First-principles data

crystal  symmetry  system  method  remark  result  lab value
gaseous WO2H(OiPr)  -  name: hydrido(isopropoxo)dioxotungsten  ωB97M-V//ωB97X-D3(BJ)  -  O 2p contribution to the orbital from which the electron is removed in vertical ionisation 97 %; r_rms of the orbital vacated on vertical ionisation 1.6 Å  -
fourth transition state in the aqueous cleavage of the Si-N bond of Si(NHSiH3)F2-NHSiH3 (a cluster model of silicon nitride) by HF with H3O⁺  -  3 further explicit waters, etchant at 1 mol/L, its parts already together, associative path; at this point: Si-O forms  B3LYP-D4/C-PCM  -  Si–N(leaving group) distance 1.882 Å; imaginary frequency magnitude 72 cm-1; silicon–oxygen separation along the forming bond 3.037 Å; angle θ between the incipient bond and the bond to the leaving group (LG) 103 deg  -
6-atom Ir cluster on the hydroxylated α-Al₂O₃(0001) surface (bridging OH density 15.3 nm⁻²)  -  lowest-energy isomer identified, without surface reaction  HSE06+D3(BJ)//r2SCAN+rVV10  the same calculation in r2SCAN+rVV10 missed its lab check  binding energy per atom relative to isolated adatoms (positive = bound) 2.59 eV; binding energy per atom relative to free atoms (positive = bound) 3.95 eV; E_4 + E_2 − EN (adsorbed clusters, N the total number of atoms) 3.79 eV  -
zinc-blende AlAs  F-43m  Zr on Al's site, charge +1, no free-carrier scattering  PBEsol (partly with r2SCAN force constants) + T-matrix and Boltzmann transport  the same calculation in r2SCAN missed its lab check on dopants that give free carriers; the defect's scattering is probably a little low  n_defect for a 10% reduction in κL at 300 K 2.5e+18 per cm³; n_defect for a 50% reduction in κL at 300 K 4.5e+19 per cm³  -
amorphous phase of In-Ga-Zn-O with 3:1:1 cation stoichiometry  -  O atom (bonded to 1 In, 1 Ga and 1 Zn at 1.86 to 2.14 Å), no defects, quench #1  r2SCAN meta-GGA  such values missed their lab check; a learned potential made the glass  ¹⁷O NMR quadrupolar coupling parameter C_Q 3.30 MHz; quadrupole asymmetry parameter η 0.88  -
bare W(110)  -  reaction AlMe2(OiPr) → AlC4H10O* + CH3* (AlMe2(OiPr) = isopropoxodimethylaluminium) at a full inhibitor layer of (dimethylamino)trimethylsilane (bound by SiMe3(NMe2) → SiC5H14N* + ½ H2; 2.0 per nm²), 1.48 nm² cell, gas at 10 Pa  transition-state theory on r2SCAN+rVV10  not checked against measurements; from a constrained structure, not a true saddle; other bonds change too; the top may be a constrained point on the way into the layer; with estimated vibrations  common logarithm of the net per-site reaction rate in s⁻¹ at 150 °C, competition from other reactions ignored -6.5; common logarithm of the net per-site reaction rate in s⁻¹ at 250 °C, competition from other reactions ignored -5.6; common logarithm of the net per-site reaction rate in s⁻¹ at 350 °C, competition from other reactions ignored -4.9  -
gas-phase reaction SiHMe(OEt)2 → SiMe(OEt) + EtOH  -  -  PBE0-D3(BJ)  not checked against measurements  enthalpy change of the reaction at 298 K 286.8 kJ/mol; ΔS of reaction at T = 298 K and p = 1 bar 185 J/(mol K)  -
β-Si₃N₄ (0001) slab with 6.0 surface NH₂ and 6.0 surface NH per square nanometer  -  etch step (*N)SiF3 + PF5(g) → *N(PF4) + SiF4(g) (PF5 breaking the last Si-N back bond; once the site has reacted with 2 HF; the site also has a dative bond), 1.50 nm² supercell  RPBE//r2SCAN+rVV10  not checked against measurements; other bonds change too; the by-product is still bonded; the reference surface relaxed to a lower form  ΔE from separated reactants to adsorbed products, prior to desorption 1.27 eV; desorption energy of the product molecule -1.13 eV  -
TiBr4 adsorbed on α-cristobalite SiO2(101) with 4.9 single silanols per nm²  -  coverage 0.61 per nm², intact  ωB97M-V//r2SCAN+rVV10  the same calculation in r2SCAN+rVV10 missed its lab check  adsorption energy (negative if bound) -0.71 eV  -
Sc2RuIn  P4/mmm  -  r2SCAN meta-GGA  -  lattice parameter a 3.296 Å; lattice constant c 7.117 Å  a = 3.303, c = 7.052 Å (293 K, diffraction)
gas-phase dissociative ionization e⁻ + Ga(SiMe3)Cl2 → Ga(SiMe3)Cl + Cl⁺ + 2 e⁻  -  -  PBE0-D3(BJ)//ωB97X-D3(BJ)  not checked against measurements  thermodynamic energy threshold E_thr at 0 K 17.24 eV  -
wurtzite AlN with Ca on 4.17% of the cation sites and Hf on 4.17% of the cation sites  -  stress-free, one quasi-random Al44Ca2Hf2N48 cell  DFT-LDA  -  longitudinal wave velocity along the c axis at constant electric displacement 9.68 km/s  -
amorphous indium-zinc oxide (5:1 In:Zn)  -  O vacancy (charge +1; the missing O was bonded to 1 In and 2 Zn; nearest metals Zn at 1.8 Å, In at 2.0 Å, Zn at 2.3 Å, In at 3.1 Å and In at 3.6 Å)  HSE06 hybrid DFT  not checked against measurements; a learned potential made the glass; it may ionize in a larger cell  energy above the average of the two neighbouring charge states (positive values indicate a form that is never stable) 0.74 eV  -
a-Al₂O₃/a-SiO₂ interface with a nearby oxygen vacancy  -  at a depth of 5.2 Å in amorphous Al₂O₃ from interface 1, 4-fold coordinated by Al  r2SCAN meta-GGA  one site in one model; the glass itself may hold the carrier; not converged with the cell's size; the same calculation in HSE06 missed its lab check  thermodynamic transition level ε(0/-2) relative to the valence band maximum of amorphous Al₂O₃ 4.23 eV  -
Cu at the Ru(0001)/TiN(111) coincidence interface with N-terminated TiN  -  substituting for Ru 0.8 Å from the interface plane, one solute atom per 1.01 nm², matched at 16:13 surface cells, rotated by 13.9°, TiN strained by 0.3% and 0.3%  r2SCAN meta-GGA  not checked against measurements; an idealized interface, with no sites tried inside the TiN  energy of the segregated solute minus that of the solute on a substitutional site in bulk Ru -0.79 eV  -
Be/F co-substituted rutile TiO₂ (1 Ti-site Be and 2 O-site F per 16 f.u.)  -  stress-free P1 phase, most stable arrangement tested, ideal rutile frame with a ≤ b, single-domain state at fixed strain and 0 K  GGA-PBEsol  the same calculation in r2SCAN+rVV10 missed its lab check; the rutile cell is partly reconstructed; the rutile cell can't hold a distortion that may lower it; undoped rutile TiO2 comes out much too soft  Tr(ε_static)/3 151; total (electronic + ionic) dielectric constant along a 111; static relative permittivity along the b axis 144; static relative permittivity along the c axis 199  -
O-site N in amorphous In-Ga mixed oxide ([In]:[Ga] = 1:2)  -  relative to half a molecule each of N₂ and O₂, electron chemical potential at the CBM, O site with original nearest neighbours Ga at 1.89, 2.10 Å and In at 2.21, 2.24 Å  HSE06 (relaxed in HSE06)  a learned potential made the glass; not checked against measurements, and a related check on crystals missed; one site in one model  formation energy at charge +1 5.15 eV; formation energy at charge 0 4.56 eV; formation energy at charge -1 3.43 eV  -
CH3I adsorbed on Ni(111)  -  -  detailed balance with unit sticking on r2SCAN+rVV10//rev-vdW-DF2  the same calculation in rev-vdW-DF2 missed its lab check on binding energies  desorption rate constant at 200 °C, log10(k/s⁻¹) 4.4; desorption rate constant at 300 °C, log10(k/s⁻¹) 6.2; desorption rate constant at 400 °C, log10(k/s⁻¹) 7.4  -
4H-SiC  P63mc  Co on Si's site, 4H polytype, hexagonal (h) Si site, charge -2, 3 unpaired electrons, no free-carrier scattering, 1e20 defects/cm³, averaged over directions  PBEsol (partly with r2SCAN force constants) + T-matrix and Boltzmann transport  the same calculation in r2SCAN missed its lab check on dopants that give free carriers; the defect's scattering is probably a little low; leaves out scattering by the defect's spin or reorientation; from a small supercell, whose images affect the defect strongly  phonon thermal conductivity at 300 K with mean free paths limited to 20 nm by boundary scattering 24.0 W/m·K; phonon thermal conductivity at 300 K with mean free paths limited to 100 nm by boundary scattering 50.0 W/m·K; phonon thermal conductivity at 300 K with mean free paths limited to 1000 nm by boundary scattering 93.4 W/m·K  -
fluorite calcium difluoride  -  Ge_Ca  r2SCAN meta-GGA  -  m_loc(Ge), q = -1, PAW-sphere projection 0.36 μB; m_loc(Ge), q = -3, PAW-sphere projection 0.34 μB  -
amorphous phase of In-Ga-Zn-O with 2:1:2 cation stoichiometry  -  Ga atom (bonded to 4 O at 1.79 to 1.88 Å), no defects, quench #3  r2SCAN with semicore states  such values missed their lab check; a learned potential made the glass  ⁷¹Ga QCC (C_Q) -20.0 MHz  -
SiIN(CH₃)₂* → N(CH₃)₂* + SiI* on Si-terminated C54-TiSi₂(111)  -  -  harmonic transition-state theory on r2SCAN+rVV10//rev-vdW-DF2  the same calculation in rev-vdW-DF2 missed its lab check on barriers  log10(k1/s⁻¹), forward step, T = 200 °C 6.5; log10(k1/s⁻¹), forward step, T = 300 °C 7.6; log10(k1/s⁻¹), forward step, T = 400 °C 8.3  -
clean copper (111) versus OH-terminated amorphous SiO₂ (4.1 OH/nm²)  -  initial uptake of Hf(NO3)4 after the inhibitor bis(dimethylamino)dimethylsilane (100 Pa; a full layer wherever it stays), precursor gas at 10 Pa  transition-state theory on rev-vdW-DF2//r2SCAN+rVV10 (no better than guessing on published processes)  this method missed its lab check on sticking probabilities; first steps on ideal surfaces, not a film's selectivity; one patch of a glass that a learned potential made; the slab has a lower form; this approach missed its lab check on selectivity; uptake on Cu(111) may be too high; uptake on SiO2 is rough  log10 of the uptake selectivity for Cu(111) over SiO₂ (ratio of rates) at 150 °C 14.0; log10 of the uptake selectivity for Cu(111) over SiO₂ (ratio of rates) at 250 °C 12.5  -
gaseous GeOF2  -  name: difluorooxogermanium  binary-encounter-Bethe (BEB) theory on Hartree-Fock orbitals with an ωB97M-V threshold  not checked against measurements  electron energy at the peak of the ionisation cross section 104 eV  -